Simulation summary

[HSE06] wurtzite nickel oxide: theoretical VBM–CBM gap = 2.5 eV; vs observed: NiO (rocksalt (cubic), Fm-3m): band gap = 4.3 eV
[r²SCAN+U] FeAl8(AsO4)9 (C2, #5): G-modulus = 25 GPa, Young's modulus = 61 GPa